Simulation summary

According to r²SCAN, BaRu4O8 (space group I4/m) has a calculated energy gap of 0.0 eV.
According to G0W0 with spin-orbit coupling, ordered MgTe0.8S0.2 (space group I-4m2) has a calculated energy gap of 3.7 eV.
In experiments on ZnTiO3 (R-3), the band gap is 3.1 eV. At the HSE06 level, zinc metatitanate (ZnTiO3) (space group C2/m) shows a calculated energy gap of 3.7 eV.
According to DD-RSH-CAM, NiSi3P4 (space group I-42m) has a calculated energy gap of 0.7 eV.
At the HSE06 level, Cs4ZnBeSn2Te8 (space group Cc) shows a calculated energy gap of 1.2 eV.
In the lab, Lu2Si2O7 (C2/m) shows an optical gap of 7.15 eV (10 K, exciton peak in synchrotron VUV luminescence excitation). At the HSE06 level, Lu2Si2O7 (space group P21/c) shows a calculated energy gap of 6.7 eV.
At the HSE06 level, KNaHF (space group R3m) shows a calculated energy gap of 4.6 eV.
According to HSE06, marcasite-type osmium ditelluride has a calculated energy gap of 1.1 eV.
In experiments on In3As2P (alloy, F-43m), the band gap is 0.7 eV (0 K, transmission edge and photoluminescence). According to HSE06, In3As2P (space group Imm2) has a calculated energy gap of 0.7 eV.
At the optB86b-vdW level, Sn3As2 (space group R-3m) shows a calculated energy gap of 0.0 eV.
When HfO2 (phase not stated) is measured, the band gap is 6.0 eV. According to G0W0 with spin-orbit coupling, anatase hafnia has a calculated energy gap of 6.9 eV.
In experiments on SiO2 (amorphous), the band gap is 8.8 eV (photoconductivity threshold taken as the gap). At the HSE06 level, alpha-cristobalite SiO2 (space group P41212) shows a calculated energy gap of 7.4 eV.